When C11b NbSi2 (I4/mmm) (spin-orbit: if heavy) is calculated with r²SCAN, the r2SCAN electron-phonon resistivity at 300 K in the lowest-resistivity direction, including any SOC correction is 10.95 uOhm cm, the resistivity along the most resistive direction divided by that along the least resistive (r²SCAN, any spin-orbit correction included) is 1.28, the phonon-limited resistivity at 77 K from the Ziman formula (r2SCAN, including any spin-orbit correction) is 0.93 uOhm cm, the (1/ρ)(dρ/dT) of the phonon-limited resistivity at 300 K in r2SCAN with any SOC correction is 0.409 % per K, the Drude relaxation time at 300 K (r2SCAN, with any spin-orbit correction) is 13.8 fs and the r2SCAN plasma energy including any spin-orbit correction is 5.47 eV.
We ran r²SCAN+rVV10 on changchengite (BiIrS) and found that its cell volume per atom is 19.5 Å³ per atom.
When Co3Be13Al2 (I-4m2) is calculated with r²SCAN, the bulk modulus B0 is 159 GPa.
We ran r²SCAN on Ho2Rh3Ge (R-3m) and found that its degree of current spin polarization (negative when minority-spin dominated) is 0.00 %, its smallest unscreened plasma frequency for any polarisation direction is 3.51 eV, its max. eigenvalue of the ωp tensor is 5.87 eV, its resistivity–MFP product is 13.4 10⁻¹⁶ Ω m², its product of bulk resistivity and mean free path along the most favourable axis is 7.9 10⁻¹⁶ Ω m² and its product of bulk resistivity and mean free path along the least favourable axis is 20.5 10⁻¹⁶ Ω m².
We ran HSE06 on Ra4ZrTi2SnO12 (R3m) and found that its ρ is 8.31 g cm⁻³ and its formation energy ΔEcp relative to the most competing phases is 27 meV atom⁻¹.
As measured, ZnAs (Pbca) has a thermal conductivity of 2 W/(m K) (295 K, total conductivity measured at 2-400 K). When ZnAs (Pbca) (temperature: 300) is calculated with PBEsol, the lattice thermal conductivity along the most conductive direction at 300 K from the Boltzmann transport equation with PBEsol is 3.19 W/m·K, the orientation-averaged κph at 300 K with all elements monoisotopic, from PBEsol Boltzmann transport is 2.87 W/m·K, the proportion of heat-carrying phonon scattering caused by 4-phonon interactions at 300 K (Peierls-Boltzmann equation, DFT-PBEsol) is 10.9 %, the phonon mean free path at 50% cumulative lattice thermal conductivity at 300 K (BTE, PBEsol) is 94.6 nm, the PBEsol lattice thermal conductivity κa at T = 300 K from the Peierls–Boltzmann equation is 2.45 W/m·K and the b-axis lattice thermal conductivity κ_lat at 300 K (PBEsol, phonon BTE) is 2.94 W/m·K.
We ran r²SCAN+U on BaCu10O6 (P42212) and found that its cell volume per atom is 14.5 Å³ per atom.
When the (211) surface of Ag3CdIn4 (I4/mmm) is calculated with r²SCAN+rVV10, the surface energy γ is 0.69 J/m^2.